First-principles data

[DFT (LDA)] Ga2AgAs2 [Cmmm, No. 65]: mean atomic volume = 18 A^3/atom
[DFT (LDA)] InAl2P3 [P3m1], +2% uniaxial strain along [1-100]: mean atomic volume = 22 A^3/atom
[MACE-MPA-0 (machine-learned potential)] HfZrNbN3 [P-3m1]: mean atomic volume = 12 A^3/atom
[PET-OMat-S (machine-learned potential)] TlGaTi2S6 [Pmm2] (remark: doubtful: it relaxed to a cell whose proportions differ from the given one's by over 8%): mean atomic volume = 28 A^3/atom
[PET-OMAD-S (machine-learned potential)] Ga2AlN3 [P3m1], P3m1 order with 33% unlike pairs: mean atomic volume = 11 A^3/atom
[DFT-PBEsol] cubic LaAlO3 [Pm-3m], +1.5% uniaxial strain along [110]: mean atomic volume = 11 A^3/atom [lab value: unstrained LaAlO3 (Pm-3m): volume = 11.11 Å³/atom (diffraction)]
[MACE-MPA-0 (machine-learned potential)] W2Ta [Fmmm, No. 69], +1.2% biaxial strain parallel to (001): mean atomic volume = 17 A^3/atom
[r²SCAN+D3(BJ)] 1T-TiSe2 [P-3m1, No. 164], under 6 GPa pressure: mean atomic volume = 19 A^3/atom [lab value: TiSe2 (P-3m1) at ambient pressure: volume = 21.60 Å³/atom (diffraction)]
[optB88-vdW] NbHfPb2O6 [I4mm, No. 107], under 5 GPa pressure (remark: doubtful): mean atomic volume = 14 A^3/atom
[GFN1-xTB (tight binding)] Sn3SiGe2 [Imm2]: mean atomic volume = 28 A^3/atom
[rigid-ion Morse (force field)] Ba3SnTi2O9 [P4/mmm]: mean atomic volume = 13 A^3/atom
[optB86b-vdW] Si2CGe [R3m, No. 160]: mean atomic volume = 15 A^3/atom
[GFN1-xTB (tight binding)] TiC [P63/mmc]: mean atomic volume = 12 A^3/atom [lab value: TiC (Fm-3m): volume = 10.13 Å³/atom (diffraction)]
[SevenNet-l3i5 (machine-learned potential)] SnTiBa2Se6 [P4/mmm, No. 123]: mean atomic volume = 29 A^3/atom
[BLYP] B20 NiSi [P2_13, No. 198]: mean atomic volume = 12 A^3/atom [lab value: NiSi (Pnma): volume = 12.09 Å³/atom (diffraction)]
[RPBE] Cd2ZnS2Se [P3m1, No. 156]: mean atomic volume = 26 A^3/atom
[DFT-PBE] ordered InAuSb0.5AsP0.5 [Pmm2, No. 25]: mean atomic volume = 27 A^3/atom
[SevenNet-0 (machine-learned potential)] ordered Hg0.4Mg0.6S0.8Se0.2 [R3m, No. 160], +2% biaxial strain parallel to (0001): mean atomic volume = 26 A^3/atom
[LAK] TiCa2SiO6 [P4/mmm, No. 123]: mean atomic volume = 10 A^3/atom [lab value: TiCa2SiO6 (Fm-3m): volume = 10.17 Å³/atom (diffraction)]
[revPBE+D3] β-CsCl, -2% [110] uniaxial strain: mean atomic volume = 46 A^3/atom [lab value: unstrained CsCl (Fm-3m): volume = 43.24 Å³/atom (diffraction)]
[DFT-r2SCAN] ordered Ta0.5Nb0.5As0.5P0.5 [Imm2, No. 44]: mean atomic volume = 17 A^3/atom
[DFT-PBEsol] RuZrTaN3 [P-6, No. 174]: mean atomic volume = 11 A^3/atom
[DFT-r2SCAN] Sn2CuAu [Pnnm, No. 58], -1% [010] uniaxial strain: mean atomic volume = 21 A^3/atom
[CHGNet 0.3.0 (machine-learned potential)] PbH2GeO4 [I-42d], at 6 GPa: mean atomic volume = 11 A^3/atom
[PET-OMat-S (machine-learned potential)] TaCsS3 [P6_3mc, No. 186], +1% biaxial strain parallel to (0001): mean atomic volume = 31 A^3/atom
[PET-MAD-S 1.6 (machine-learned potential)] Sn4Cu3Au [Pmma, No. 51], +2% biaxial strain parallel to (001): mean atomic volume = 20 A^3/atom
[DFT-PBE] TaZrCSi [R3m, No. 160], under 8 GPa pressure: mean atomic volume = 14 A^3/atom
[DFT (LDA)] NbHfCaCsO6 [F-43m, No. 216]: mean atomic volume = 13 A^3/atom
[PET-OMAD-S (machine-learned potential)] R8 Si [R-3, No. 148]: mean atomic volume = 18 A^3/atom [lab value: Si (Fd-3m): volume = 20.02 Å³/atom (300 K, diffraction)]
[MACE-MPA-0 (machine-learned potential)] PbLi3 [Fm-3m, No. 225]: mean atomic volume = 19 A^3/atom [lab value: volume = 18.69 Å³/atom (diffraction)]
[LAK] hexagonal close-packed Ir: mean atomic volume = 15 A^3/atom [lab value: Ir (Fm-3m): volume = 14.15 Å³/atom (diffraction)]
[DFT-PBE] ordered Ba0.5Ca0.5TiO3 [P4mm, No. 99]: mean atomic volume = 13 A^3/atom